{"compound": "Sr2Fe2OS2F2", "space_group": "I4/mmm, #139", "method": "vdW-DF-C09", "density of states within about 0.2 eV of the Fermi level [states/eV per atom]": 0.550, "spin polarisation near the Fermi level [%]": -32.76, "largest spin moment on one atom [μB]": 3.168, "measured": "ordered moment = 3.3 μB (for Fe, 12 K, neutron powder diffraction)"}